tetragonal ordered CaPd2Sn0.5Ge1.5 (P-4m2) by MS1 → density of electronic states g(E) within roughly 0.4 eV on either side of the Fermi level 0.472 states/eV per atom
tetragonal Sn-Pb compound Sn3Pb (I-42d) by MGGAC → density of electronic states g(E) within roughly 0.4 eV on either side of the Fermi level 0.467 states/eV per atom
triclinic Zr-Fe-Al-Ni compound Zr6Fe3Al8Ni (P-1), large pair separation by HSE06 (remark: not the ground state) → density of electronic states g(E) within roughly 0.4 eV on either side of the Fermi level 0.463 states/eV per atom, degree of spin polarisation around EF 22.48 %, net spin magnetic moment per cell 9.324 Bohr magnetons, maximum atom-resolved spin moment 3.210 Bohr magnetons
C38-type MnAlGe by PBEsol → density of electronic states g(E) within roughly 0.4 eV on either side of the Fermi level 0.560 states/eV per atom, degree of spin polarisation around EF -41.14 %, maximum atom-resolved spin moment 1.757 Bohr magnetons; vs lab value: ordered moment 1.4 μB (powder, for Mn, neutron diffraction)
L12 FePd3 by HSE06 → density of electronic states g(E) within roughly 0.4 eV on either side of the Fermi level 0.376 states/eV per atom, degree of spin polarisation around EF -35.33 %, maximum atom-resolved spin moment 3.844 Bohr magnetons; vs lab value: ordered moment 2.73 μB (AuCu3 type, for Fe, literature value, atomic order possibly incomplete)
orthorhombic Pd-Au compound Pd13Au3 (Amm2) by r2SCAN → density of electronic states g(E) within roughly 0.4 eV on either side of the Fermi level 1.473 states/eV per atom
trigonal Ti2S3 (titanium sulfide) (P-31c), neutral vacant titanium site (site 1 of 3), calculated in a cell of 40 atoms by r2SCAN → density of electronic states g(E) within roughly 0.4 eV on either side of the Fermi level 0.516 states/eV per atom
cubic Y-Fe-Ga compound Y4FeGa12 (Im-3m), neutral vacant gallium site (5-fold site), calculated in a cell of 34 atoms by r2SCAN+rVV10 → density of electronic states g(E) within roughly 0.4 eV on either side of the Fermi level 0.332 states/eV per atom, degree of spin polarisation around EF -12.97 %, maximum atom-resolved spin moment 2.665 Bohr magnetons
tetragonal KLaFe2O6 (potassium lanthanum iron oxide) (P4/mmm) by PBEsol → density of electronic states g(E) within roughly 0.4 eV on either side of the Fermi level 0.305 states/eV per atom, degree of spin polarisation around EF -32.59 %, maximum atom-resolved spin moment 2.457 Bohr magnetons
Sc2Ni4GaGe3 (P-4m2) by r2SCAN+rVV10 → density of electronic states g(E) within roughly 0.4 eV on either side of the Fermi level 0.573 states/eV per atom
triclinic Pd4PtNiGe3 (palladium platinum nickel germanide) (P1), neutral platinum-on-germanium antisite (site 3 of 3), calculated in a cell of 27 atoms by optB88-vdW → density of electronic states g(E) within roughly 0.4 eV on either side of the Fermi level 0.466 states/eV per atom
TiTa2Ge3Si3 (C2) by optB88-vdW → density of electronic states g(E) within roughly 0.4 eV on either side of the Fermi level 0.288 states/eV per atom
tetragonal Mo-Pd-Zn compound MoPd6Zn (P4/mmm), neutral zinc-on-molybdenum antisite, calculated in a cell of 32 atoms by PBEsol → density of electronic states g(E) within roughly 0.4 eV on either side of the Fermi level 0.688 states/eV per atom
tetragonal Sc-Hf-Ga compound Sc2HfGa5 (I4mm), neutral gallium-on-hafnium antisite, calculated in a cell of 64 atoms by PBEsol → density of electronic states g(E) within roughly 0.4 eV on either side of the Fermi level 0.475 states/eV per atom
rhombohedral Ba-Pd-Ag-Ga compound BaPdAg2Ga4 (R-3m), lithium on the palladium site, 1 of 4 replaced by HSE06 → density of electronic states g(E) within roughly 0.4 eV on either side of the Fermi level 0.332 states/eV per atom
hexagonal NbW3CN3 (P-6m2), tantalum on the tungsten site, 1 of 9 replaced by r2SCAN → density of electronic states g(E) within roughly 0.4 eV on either side of the Fermi level 0.315 states/eV per atom
rhombohedral Y-Pt-Ga-Al compound YPt4GaAl2 (R-3m), zinc on the gallium site, 1 of 4 replaced by r2SCAN+rVV10 → density of electronic states g(E) within roughly 0.4 eV on either side of the Fermi level 0.250 states/eV per atom
tetragonal Ti-Rh-Co compound Ti4Rh3Co (P4/mmm) by r2SCAN → density of electronic states g(E) within roughly 0.4 eV on either side of the Fermi level 0.947 states/eV per atom, maximum atom-resolved spin moment 1.465 Bohr magnetons
cubic Pd-Al compound PdAl2 (Fm-3m), mercury on the aluminum site, 1 of 32 replaced by PBEsol (remark: doubtful) → density of electronic states g(E) within roughly 0.4 eV on either side of the Fermi level 0.351 states/eV per atom
monoclinic Pd7ZnAs2Te2 (C2/m) by PBEsol → density of electronic states g(E) within roughly 0.4 eV on either side of the Fermi level 0.442 states/eV per atom
tetragonal Ru-Rh-Al compound Ru2RhAl3 (P4/mmm), gold on the rhodium site, 1 of 4 replaced by AM05 → density of electronic states g(E) within roughly 0.4 eV on either side of the Fermi level 0.522 states/eV per atom
Ba6NiCu (P-31c), Zn substituting for Ni, 1 in 4 by PBEsol → density of electronic states g(E) within roughly 0.4 eV on either side of the Fermi level 1.052 states/eV per atom
hexagonal Mo-Ir-Co compound Mo2Ir3Co3 (P-6m2) by rev-vdW-DF2 → density of electronic states g(E) within roughly 0.4 eV on either side of the Fermi level 0.852 states/eV per atom, degree of spin polarisation around EF 2.32 %, maximum atom-resolved spin moment 0.670 Bohr magnetons
rhombohedral La-Pt-Al compound La2PtAl3 (R-3m) by rMS-RPBEl → density of electronic states g(E) within roughly 0.4 eV on either side of the Fermi level 0.567 states/eV per atom
tetragonal Sc-Pt-Bi compound Sc2Pt9Bi (P4/mmm) by HISS → density of electronic states g(E) within roughly 0.4 eV on either side of the Fermi level 0.366 states/eV per atom
hexagonal Hf-Pd-Zn compound HfPdZn4 (P6/mmm) by r2SCAN+D3(BJ)+SOC → density of electronic states g(E) within roughly 0.4 eV on either side of the Fermi level 0.314 states/eV per atom
tetragonal YPdAs (yttrium palladium arsenide) (P4/nmm), neutral interstitial helium atom, calculated in a cell of 24 atoms by r2SCAN → density of electronic states g(E) within roughly 0.4 eV on either side of the Fermi level 0.103 states/eV per atom
La2Cu2P3 (P-1), Sb substituting for P (8-fold site), 1 in 12 by LDA → density of electronic states g(E) within roughly 0.4 eV on either side of the Fermi level 0.176 states/eV per atom
tetragonal Mg-La-Al compound Mg4La5Al (P4/mmm), neutral aluminum-on-magnesium antisite (14-fold site), calculated in a cell of 40 atoms by OFR2 → density of electronic states g(E) within roughly 0.4 eV on either side of the Fermi level 0.981 states/eV per atom
orthorhombic Ca-Ir-Pt-Al compound Ca2IrPt3Al4 (C222), tin on the aluminum site (site 1 of 3), 1 of 12 replaced by PBEsol → density of electronic states g(E) within roughly 0.4 eV on either side of the Fermi level 0.420 states/eV per atom
tetragonal Pt9Sn2Sb (platinum tin antimonide) (P4/mmm) by HSE06 → density of electronic states g(E) within roughly 0.4 eV on either side of the Fermi level 0.274 states/eV per atom
trigonal Ru-Ir-Pd compound RuIrPd (P3m1) by r2SCAN → density of electronic states g(E) within roughly 0.4 eV on either side of the Fermi level 1.018 states/eV per atom